Computed values

Al2 As3 Ga4 P3 (#156), -1% uniaxial strain along [11-20] | GFN1-xTB (tight binding) | atomic volume 23 Å³ per atom
Ba1 Hf1 O6 Sr1 Ti1 (#47) | WC | electron effective mass m* 0.60 m₀
wurtzite zinc sulphide | GW (G₀W₀@PBE) | theoretical bandgap 3.4 eV [expt.: band gap 3.91 eV (2H, 2 K, gap at Gamma)]
ordered SnS0.5Te0.5, 2D slab | DFT (PBE) | IP 4.1 eV
Pt1 Se10 Sn4 (#164) | r²SCAN+rVV10 | atomic volume 25 Å³ per atom
As2 P2 Zn4 Zr1 (#123) | r²SCAN+SOC | E_f -0.4 eV per atom
hcp copper | CHGNet 0.3.0 (machine-learned potential) | atomic volume 12 Å³ per atom [expt.: Cu (Fm-3m): volume 11.60 Å³/atom (diffraction)]
Hf1 Nb1 O6 Pb1 Sr1 (#216) | PW91 | DOS within ~0.2 eV of E_F 0.331 states/eV per atom